Calculated properties

MACE-MPA-0 (machine-learned potential) predicts that Cu3Pd5 (P4/mmm) has a cell volume per atom of 14.3 Å3/atom.
HSE gives PbGeSi4N8 (I-4) a cell volume per atom of 10.8 Å3/atom.
HSE gives PbCs2F2I4 (I4/mmm) a cell volume per atom of 43.1 Å3/atom.
r2SCAN+rVV10 predicts that Ge3NO4F3 (R3) has a cell volume per atom of 15.6 Å3/atom.
r²SCAN predicts that PdNb (P2/m) has a cell volume per atom of 16.1 Å3/atom.
r²SCAN predicts that HfU2 (P6/mmm) has a cell volume per atom of 20.3 Å3/atom.
SCAN predicts that Zr2SnBaO6 (Amm2) has a cell volume per atom of 14.7 Å3/atom.
HSE06+D3 predicts that COS (carbonyl sulfide) (R3m) has a cell volume per atom of 22.9 Å3/atom.
HSE03 predicts that Ir2B3 (P63/mmc) has a cell volume per atom of 10.0 Å3/atom.
r²SCAN predicts that CoSr2AsO6 (I4/m) (remark: not the ground state) has a cell volume per atom of 11.5 Å3/atom.
r²SCAN predicts that palmierite-type strontium orthovanadate (+1% biaxial strain parallel to (10-10)) has a cell volume per atom of 14.3 Å3/atom. As measured, unstrained Sr3V2O8 (R-3m) has a volume of 14.10 Å³/atom (diffraction).
sX-LDA predicts that TeAsI (P21/m) has a cell volume per atom of 31.0 Å3/atom.
SevenNet-l3i5 (machine-learned potential) predicts that Sc2MgO (R-3m) has a cell volume per atom of 17.3 Å3/atom.
GGA-PBEsol gives In3HgZn2Ba6 (Immm) a cell volume per atom of 34.7 Å3/atom.
TM gives C15 uranium dialuminide (+3% uniaxial strain parallel to [001]) a cell volume per atom of 18.8 Å3/atom.
r2SCAN+D3(BJ)-ATM gives C6H11NSe5 (P1) (under 2 GPa pressure) a cell volume per atom of 11.5 Å3/atom.
GGA-PBEsol gives ZnPd2Mn (Fm-3m) a cell volume per atom of 14.0 Å3/atom.
r²SCAN gives CoSnF6 (R-3) a cell volume per atom of 13.2 Å3/atom. In experiments on CoSnF6 (R-3), the volume is 13.65 Å³/atom (diffraction).
r²SCAN predicts that Ge2N2O (Cmc21) (+0.75% uniaxial strain along [100]) has a cell volume per atom of 13.9 Å3/atom. In experiments on unstrained Ge2N2O (Cmc21), the volume is 13.68 Å³/atom (diffraction).
GGA-PBEsol predicts that Co2WV3Ge3 (Amm2) has a cell volume per atom of 13.2 Å3/atom.
r²SCAN predicts that CoIn2 (Fddd) has a cell volume per atom of 18.0 Å3/atom. As measured, it has a volume of 18.46 Å³/atom (diffraction).
GFN1-xTB (tight binding) gives B5AlP5As (P3m1) (+3% uniaxial strain along [11-20]) a cell volume per atom of 13.9 Å3/atom.
HSE predicts that VCo2Si2 (I4/mmm) has a cell volume per atom of 11.9 Å3/atom.
r²SCAN predicts that RbIBr6 (R-3m) has a cell volume per atom of 38.8 Å3/atom.